First-principles data

1. B2 ScCo: r2SCAN mean atomic volume 15.4 Å^3/atom [observed: volume = 15.55 Å³/atom (diffraction)]
2. Nb3TeI7 (No. 156): r2SCAN+rVV10 mean atomic volume 32.2 Å^3/atom
3. MgGeAs2 (I-42d): PBE mean atomic volume 25.5 Å^3/atom
4. Ag3NbTe4 (No. 215): r2SCAN+rVV10 mean atomic volume 31.9 Å^3/atom
5. InTa(PO4)2 (C2/c): r2SCAN mean atomic volume 16.9 Å^3/atom
6. BaSeS2 (No. 113): r2SCAN+rVV10 mean atomic volume 25.4 Å^3/atom
7. CuGe2P3 (Cc): HSE06+D3 mean atomic volume 18.5 Å^3/atom
8. PrHF2 (I4/mmm): r2SCAN mean atomic volume 11.7 Å^3/atom